Simulation summary

Calculations on NbN (space group Fm-3m) with r2SCAN+rVV10 yield a density of electronic states g(E) within roughly 0.2 eV on either side of the Fermi level of 0.459 states/eV per atom. With DFT (PBEsol), we obtain for BCd2LaRu2 (space group P4/mmm) (under biaxial strain of +3% in the (001) plane) a density of electronic states g(E) within roughly 0.2 eV on either side of the Fermi level of 0.567 states/eV per atom, an energy difference ΔE with respect to the unstrained lattice of 22.95 meV/atom and an avg. in-plane stress (+ = tension) of 6.710 GPa. Calculations on GeSi3Ta4 (space group Cmmm) with DFT-LDA yield a density of electronic states g(E) within roughly 0.2 eV on either side of the Fermi level of 0.423 states/eV per atom. Calculations on CdO2Zn (space group P4mm) (at the lattice parameters of CdSnO2) with rev-vdW-DF2 yield a density of electronic states g(E) within roughly 0.2 eV on either side of the Fermi level of 0.170 states/eV per atom and a mean Fermi velocity ⟨vF⟩ of 3.808 10⁵ m/s. With DFT (PBE), we obtain for Ag2Ta (space group I4/mmm) (at 9 GPa) a density of electronic states g(E) within roughly 0.2 eV on either side of the Fermi level of 0.631 states/eV per atom and a mean Fermi velocity ⟨vF⟩ of 6.312 10⁵ m/s. With revTPSS, we obtain for GaGe2InTe5 (space group P3m1) a density of electronic states g(E) within roughly 0.2 eV on either side of the Fermi level of 0.321 states/eV per atom. Calculations on Na3Pb2 (space group C2/m) with rVV10 (remark: doubtful) yield a density of electronic states g(E) within roughly 0.2 eV on either side of the Fermi level of 0.315 states/eV per atom. With rev-vdW-DF2, we obtain for B2 AlRu (space group Pm-3m) a density of electronic states g(E) within roughly 0.2 eV on either side of the Fermi level of 0.808 states/eV per atom, a mean Fermi velocity ⟨vF⟩ of 5.475 10⁵ m/s, a G_VRH of 110.2 GPa, a Young's modulus (Voigt–Reuss–Hill average) of 281.5 GPa, a C11 of 328.1 GPa and a C12 of 152.5 GPa. Experiment gives it a shear modulus of 106 GPa (polycrystal, experimental column of Table 8) and a Young's modulus of 267 GPa (B2). Calculations on Sr2CrHfO6 (space group Fm-3m) with DFT-LDA yield a density of electronic states g(E) within roughly 0.2 eV on either side of the Fermi level of 0.385 states/eV per atom, a spin polarization around the Fermi energy of 100 % and a maximum local spin moment of 1.831 μ_B. With r2SCAN meta-GGA, we obtain for RhRu (space group R-3m) (-2.25% (11-20) biaxial strain, out-of-plane dimension fixed) (remark: doubtful: the average over energy may be far from the value at the Fermi level itself, and can even change the other way) a density of electronic states g(E) within roughly 0.2 eV on either side of the Fermi level of 0.930 states/eV per atom. With rev-vdW-DF2, we obtain for fcc copper a density of electronic states g(E) within roughly 0.2 eV on either side of the Fermi level of 0.298 states/eV per atom and a mean Fermi velocity ⟨vF⟩ of 10.99 10⁵ m/s. With optB88-vdW, we obtain for MoReS2Se2 (space group P3m1) a density of electronic states g(E) within roughly 0.2 eV on either side of the Fermi level of 0.626 states/eV per atom.